Computed values

Task: estimate the HSE06 result for RbBiSTe in R3m.
Answer: calculated electronic band gap 1.9 eV

Task: estimate the HSE06 result for Zr2N2O in I4/mmm.
Answer: calculated electronic band gap 2.7 eV

Q: What does HSE06 give for RbBaAs in F-43m?
A: The calculated electronic band gap is 1.4 eV.

Task: estimate the GW (G0W0 from HSE06) result for HgZn3S3Te in P3m1.
Answer: calculated electronic band gap 1.1 eV

Q: What does r2SCAN give for Zr3ScAu4 in I4mm?
A: The calculated electronic band gap is 0.0 eV.

Task: estimate the OFR2 result for GeSi7C2 in R3m (ε_biax = -3% in the (0001) plane).
Answer: calculated electronic band gap 0.0 eV

Task: estimate the HSE06 result for K2TeS2 in Cmc21 (on the lattice of Rb2TeS2).
Answer: calculated electronic band gap 1.9 eV

Q: What does HSE06 give for SrLaAgCu in F-43m (on the lattice of CaLaAgCu)?
A: The calculated electronic band gap is 0.0 eV.

Task: estimate the B3PW91 result for TaIrCuAl in F-43m.
Answer: calculated electronic band gap 1.2 eV

Q: What does HSE06 give for Sr2TlInBr5Cl in P1?
A: The calculated electronic band gap is 4.4 eV.

Q: What does PBEsol give for Ti2ZnGe3 in Amm2 (-2% biaxial strain in the (100) plane)?
A: The calculated electronic band gap is 0.0 eV.

Task: estimate the HSEsol result for ZrTi2O in Cmmm.
Answer: calculated electronic band gap 0.0 eV

Q: What does PBEsol+DMFT give for copper(II) oxide in P4_2/mmc (+2.4% uniaxial deformation along [001], cell otherwise fixed)?
A: The calculated electronic band gap is 2.5 eV.

Measurements on In0.25Ga0.75N (alloy, wurtzite, P63mc) find a band gap of 2.71 eV (film, spectroscopic ellipsometry).
Task: estimate the revPBE0 result for InGa3N4 in Pm.
Answer: calculated electronic band gap 2.9 eV

Task: estimate the HSE06 result for AlSiO3 in P-31m (lattice fixed to that of InSiO3).
Answer: calculated electronic band gap 3.9 eV

Q: What does BLYP give for Sc2AlN3 in I4/mmm?
A: The calculated electronic band gap is 0.4 eV.